Computed values

DFT (PBEsol) predicts that MnInAl (Fmmm) (-1.6% biaxial strain in the (010) plane) has a net magnetization of 0.4 μB/atom.
SevenNet-0 (machine-learned potential) predicts that CoNi$_2$Si$_6$ (P$\bar{3}$m1, #164) (uniaxially strained by +1.2% along [0001]) has a ΔE vs. the undeformed cell of 0.401 meV atom⁻¹ and a longitudinal stress in uniaxial tension (+) or compression (−) of 0.869 GPa.
DFT-LDA gives Te-I (remark: doubtful: the gap is so narrow that the bands may be crossed or inverted) a computed E$_{gap}$ of 0.0 eV. In experiments on Te (P3121), the band gap is 0.33 eV (hexagonal).
DFT (PBE) gives TiIn (P4/mmm) a formation enthalpy of -0.2 eV per atom.
DFT (PBEsol) predicts that PdCo$_3$ (R$\bar{3}$m, #166) ((0001) plane strained biaxially by -2.25%) has a D(E) averaged from about 0.2 eV below to about 0.2 eV above E$_F$ of 1.104 states/eV per atom, a mean Fermi speed of 3.026 10⁵ m/s, a spin polarization near the Fermi level of -69.44 % and a largest atomic spin magnetic moment of 1.741 μ_B.
HSE06@PBE predicts that CsSr2AsCl2 (P-6m2) (+0.75% shear strain between [0001] and [1-100]) has a computed minimum direct band gap of 1.170 eV.
PET-OMat-S (machine-learned potential) predicts that B2 YRh (Pm-3m) has a polycrystalline P-wave velocity of 4.571 km/s, a polycrystalline shear wave velocity of 2.352 km/s and a Debye temperature from elastic wave velocities of 287.9 K.
DFT-LDA predicts that wurtzite SnC has a total energy with respect to the Imm2 structure of -261.6 meV atom⁻¹.
HSE06@PBE predicts that zinc-blende GaP (F-43m) has a computed E$_{gap}$ of 2.3 eV. Experiment gives it a band gap of 2.3 eV (p-type).
BKS (force field) gives SiO$_2$ (P6$_4$22, #181) ((0001) plane strained biaxially by -1.6%) a ΔE vs. the undeformed cell of 3.489 meV atom⁻¹ and a direction-averaged in-plane stress σ$_{ip}$ (positive for tension) of -2.528 GPa.
DFT (PBEsol) gives ordered Sn$_{0.25}$Si$_{0.75}$ (R3m, #160) ((0001) plane strained biaxially by +4.5%) an ε$_⊥$ (normal to the (0001) plane) of -1.916 %.
r²SCAN+SOC gives ZnZrCSe (P3m1) a formation enthalpy of -0.1 eV per atom.
SevenNet-0 (machine-learned potential) predicts that LuAg$_2$FeO$_4$ (C2/m, #12) has a lowest optical phonon frequency at Γ (imaginary shown as negative) of 61.66 1/cm.
MACE-MPA-0 (machine-learned potential) gives NiCo2Sn2 (P3m1) an isotropic shear modulus μ (Hill approximation) of 53.85 GPa, a modulus of elasticity (Hill average) of 141.7 GPa, a stiffness matrix element C11 of 211.8 GPa, a stiffness matrix element C12 of 124.2 GPa, a stiffness matrix element C13 of 57.23 GPa and a stiffness matrix element C33 of 254.2 GPa.
DFT (PBEsol) predicts that AlLaFe$_2$O$_6$ (R3, #146) has a formation enthalpy of -2.3 eV per atom.
LAK gives Bh CoPt (P$\bar{6}$m2, #187) (at p = 2 GPa) a net magnetization of 1.2 μB/atom. In experiments on CoPt (P4/mmm) at ambient pressure, the saturation moment per atom is 1.2 μB (magnetization).
DFT (PBE) predicts that CsCl-type PtAl has a computed E$_{gap}$ of 0.0 eV. Measurements on PtAl (cubic chiral B20 (FeSi type), P213) find a band gap of 0 eV (metallic, no gap).
PET-OMat-S (machine-learned potential) predicts that cubic AlP ((111) plane strained biaxially by +1%) has a ΔE vs. the undeformed cell of 2.400 meV atom⁻¹ and a direction-averaged in-plane stress σ$_{ip}$ (positive for tension) of 1.798 GPa.
optB88-vdW gives Ga$_2$GeSiO$_7$ (Cm, #8) (remark: doubtful) a m$_h$* (harmonic average over directions) of 2.145 m₀.
DFT (PBE) predicts that shandite Co$_3$Sn$_2$S$_2$ (spins antiparallel between neighbouring (0001) planes) has a net magnetization of 0.0 μB/atom. In experiments on Co3Sn2S2 (R-3m), the saturation moment per atom is 0.1243 μB (powder, magnetisation).
DFT (PBE) gives Co2Cu (I4/mmm) a cell volume per atom of 11 Å³/atom.
Vashishta (force field) predicts that WZ InP (shear strain of +6.75% between the [11$\bar{2}$0] and [1$\bar{1}$00] directions) (remark: without LO-TO splitting) has a top zone-centre optical mode of 352 1/cm. Experiment gives unstrained InP (zincblende, F-43m) a highest zone-centre phonon of 308.2 cm⁻¹ (4.2 K, quoted from earlier work).
DFT (PBE) gives 4H-Ge (+2.25% biaxial strain parallel to (0001), zero out-of-plane strain) a lowest optical phonon frequency at Γ (imaginary shown as negative) of 45.61 1/cm.
DFT (PBEsol) predicts that NiSi2 (Fm-3m) has a D(E) averaged from about 0.2 eV below to about 0.2 eV above E$_F$ of 0.298 states/eV per atom, a mean Fermi speed of 6.649 10⁵ m/s, an isotropic shear modulus μ (Hill approximation) of 52.17 GPa, a modulus of elasticity (Hill average) of 141.0 GPa, a stiffness matrix element C11 of 198.0 GPa and a stiffness matrix element C12 of 138.2 GPa.
MACE-MPA-0 (machine-learned potential) predicts that Ge$_2$Sb$_2$Te$_5$ (Cm, #8) has a cell volume per atom of 32 Å³/atom.
DFT (PBE) predicts that BiScN$_2$ (C2/m, #12) has an electron effective mass of 0.45 m₀.
DFT (PBE) gives Ag$_2$Hg (P6/mmm, #191) a lowest optical phonon frequency at Γ (imaginary shown as negative) of -46.76 1/cm.
DFT (PBEsol) predicts that Ti$_2$W$_2$CoCu$_3$ (I4mm, #107) (remark: doubtful: it includes the strain energy of another functional's geometry) has a formation enthalpy of 0.1 eV per atom.
GW (G0W0 from PBE) gives CdHgPBr (Pmm2, #25) (at p = 8 GPa) a computed E$_{gap}$ of 2.1 eV.
PET-OMAD-S+D3(BJ) (machine-learned potential) predicts that In$_4$Te$_2$SeS (Cm, #8) has an incompressibility of 32 GPa.
DFT (PBEsol) gives Fe$_2$CoPt$_2$ (I4mm, #107) a net magnetization of 1.6 μB/atom.
PBEsol+D3(BJ) predicts that Li6NBr3 (I4/m) has a m$_h$* (harmonic average over directions) of 1.954 m₀.